Computed values

Calculations on Ni2CoMn (Pmmm) (ε_[100] = -2%, uniaxial) with GGA-PBEsol yield a volume of 10.5 Å³ per atom. With PET-MAD-S 1.6 (machine-learned potential), we obtain for Ag6SbBi (P-6m2) a volume of 21.8 Å³ per atom. With GGA-PBE, we obtain for rock-salt SnAs (Fm-3m) a volume of 24.8 Å³ per atom. With DFT-LDA, we obtain for ordered Ga0.75Al0.25As (Amm2) (8 GPa) a volume of 20.3 Å³ per atom. With GGA-PBE, we obtain for Ta2Si (I4/mcm) (under biaxial strain of +2% in the (100) plane) a volume of 16.5 Å³ per atom. With r²SCAN, we obtain for Pb3ZrTi2O9 (Pmm2) (+1% biaxial strain in the (001) plane) a volume of 13.6 Å³ per atom. With SevenNet-l3i5 (machine-learned potential), we obtain for ordered Mg0.5Zn0.5O (Pmm2) (P-4m2 atomic arrangement) a volume of 12.3 Å³ per atom. Calculations on CaSrZr2O6 (Amm2) with GGA-PBEsol yield a volume of 14.1 Å³ per atom. With MACE-MPA-0 (machine-learned potential), we obtain for NbSiC2 (P3m1) a volume of 12.3 Å³ per atom. Calculations on ordered Sn0.0625Si0.25Ge0.6875 (Pm) (under biaxial strain of +2% in the (010) plane) with GGA-PBEsol yield a volume of 23.5 Å³ per atom. With GGA-PBE, we obtain for PtS (P42/mmc) a volume of 19.2 Å³ per atom. In experiments on PtS (P42/mmc), the volume is 18.36 Å³/atom (diffraction). Calculations on Sn2CGe (R3m) with DFT-LDA yield a volume of 21.3 Å³ per atom.